Calculated properties

W2NiPt (P4/mmm) | GGA-PBEsol | V/N: 14.1 Å^3/atom
Hg4S3Se (P-4m2) | Stillinger-Weber (force field) | V/N: 25.8 Å^3/atom
cubic carbon disulphide (Pa-3, #205), -1.6% biaxial strain parallel to (001) | SevenNet-l3i5+D3(BJ) (machine-learned potential) | V/N: 25.9 Å^3/atom
tetragonal Cu<sub>3</sub>BiS<sub>4</sub> (I-42m, #121) | MACE-MPA-0 (machine-learned potential) | V/N: 20.6 Å^3/atom
orthorhombic TiVO<sub>4</sub> (Pmc2<sub>1</sub>, #26) | MACE-MPA-0 (machine-learned potential) | V/N: 11.7 Å^3/atom
rhombohedral PbSnSTe (R3m, #160) | GGA-PBEsol | V/N: 28.2 Å^3/atom
orthorhombic CuSnZn<sub>2</sub>O<sub>4</sub> (Imm2, #44), at a pressure of 2 GPa | rev-vdW-DF2 | V/N: 14.4 Å^3/atom
tetragonal HfMn<sub>2</sub>AsP (P4/nmm, #129) | r²SCAN (remark: doubtful: the cells may be in different spin or electronic states, so their differences needn't come from the stated change) | V/N: 14.4 Å^3/atom
monoclinic Pd<sub>2</sub>GaS<sub>3</sub> (Cm, #8) | r²SCAN | V/N: 19.3 Å^3/atom
monoclinic Ga<sub>2</sub>Al<sub>8</sub>P<sub>4</sub>Sb<sub>5</sub>As (C2, #5) | CHGNet 0.3.0 (machine-learned potential) | V/N: 24.9 Å^3/atom
orthorhombic MgPb<sub>3</sub>S<sub>3</sub>Se (Pmmm, #47) | PET-MAD-S 1.6 (machine-learned potential) | V/N: 25.5 Å^3/atom
rhombohedral Zr<sub>7</sub>Cr<sub>6</sub> (R-3m, #166) | r²SCAN | V/N: 17.1 Å^3/atom
triclinic C<sub>34</sub>H<sub>20</sub>F<sub>4</sub>O<sub>2</sub> (P-1, #2), at a pressure of 1.5 GPa | rVV10 | V/N: 9.0 Å^3/atom; vs expt.: C34H20F4O2 (P-1) at ambient pressure: volume 10.09 Å³/atom (93 K, diffraction)
orthorhombic Co<sub>3</sub>CuAl<sub>4</sub> (Pmmm, #47) | r²SCAN | V/N: 11.8 Å^3/atom
NiRh7Pd2 (C2), +1.6% biaxial strain in the (001) plane | GGA-PBEsol | V/N: 13.7 Å^3/atom
orthorhombic BaPb<sub>4</sub>S<sub>5</sub> (Immm, #71) | PET-MAD-S 1.6 (machine-learned potential) | V/N: 28.1 Å^3/atom